First-principles data

| Formula | Symmetry | Case | experimental value | Functional | Remark | Result |
|---|---|---|---|---|---|---|
| Ca2Pd9Zr | No. 123 | neutral Zr-on-Ca antisite defect, cell size N_atoms = 24 | - | DFT-HSE06 | - | average DOS within approximately ±0.4 eV of the Fermi level 0.284 states/eV per atom |
| AuInSr | No. 62 | (100) face, d_slab = 15.3 Å | - | DFT-r2SCAN | - | mean distance to the closest neighbouring atom 2.952 Å; slab thickness d between the centres of the outermost atoms 14.50 Å; separation of the closest pair of atoms 2.709 Å |
| CuNiSbS3 | P212121 | (010) surface, 11.1 Å film | - | vdW-DF2 | - | electron affinity (EA) 5.3 eV |
| LaCu2Au | Cmcm | - | - | DFT-HSE06 | - | V/N 21 A^3/atom |
| Cl6CsSnY | No. 149 | (11-20) face, d_slab = 10.8 Å | - | HSE12s | - | calculated smallest direct gap 4.667 eV |
| silver aluminium sulfide | No. 166 | (10-10) face, d_slab = 10.1 Å | - | DFT-HSE06 | doubtful: it includes the strain energy of another functional's geometry | surface energy σ 1.1 J/m^2 |
| Mn3IrRhSe8 | Cm | - | - | MACE-MPA-0 (machine-learned potential) | not the ground state | V/N 22 A^3/atom |
| HfMoN2 | Pnma | - | - | DFT-r2SCAN | - | average DOS within approximately ±0.4 eV of the Fermi level 0.253 states/eV per atom |
| Al7Ta6 | No. 166 | (10-11) face, d_slab = 8.7 Å | - | DFT-r2SCAN | - | mean distance to the closest neighbouring atom 2.646 Å; slab thickness d between the centres of the outermost atoms 8.357 Å; separation of the closest pair of atoms 2.465 Å |
| Sr2SO5 | C2 | - | - | DFT-PBEsol | - | formation energy per atom -1.7 eV atom⁻¹ |
| Cl6MnNa2Pb | No. 146 | Cr substitutional on Mn, 1/4 substitution | - | DD-RSH-CAM | doubtful | calculated maximum bandgap in the neighbourhood of the Fermi energy 5.176 eV; calculated gap between the highest occupied and lowest unoccupied levels 5.176 eV |
| AuMg3Zn2 | No. 123 | (110) face, d_slab = 4.7 Å | - | DFT-r2SCAN | - | calculated energy band gap 0.0 eV |
| HgLaPd | No. 189 | (10-10) face, d_slab = 20.0 Å | - | DFT-PBEsol | - | work function φ 3.2 eV |
| GaIn2N3 | No. 115 | neutral In vacancy defect (site 2 of 3), cell size N_atoms = 48 | - | DFT (LDA) | - | calculated gap between the highest occupied and lowest unoccupied levels 0.000 eV |
| Fe6MnNiPt2 | No. 99 | Cr substitutional on Fe (next to 8 Fe and 4 Ni), 8.33% Cr substitution | - | DFT-PBEsol | doubtful | lattice constant a 2.581 Å; c 17.64 Å; average distance from the dopant site to its 12 nearest neighbors 2.499 Å; lattice volume change on a per-atom basis -1.147 % |
| silver antimony sulfide | No. 13 | (001) face, d_slab = 10.8 Å | bulk AgSbS2 (miargyrite, monoclinic, Cc): band gap = 1.72 eV (powder, diffuse reflectance spectroscopy) | DFT-HSE06 | - | calculated smallest direct gap 2.115 eV |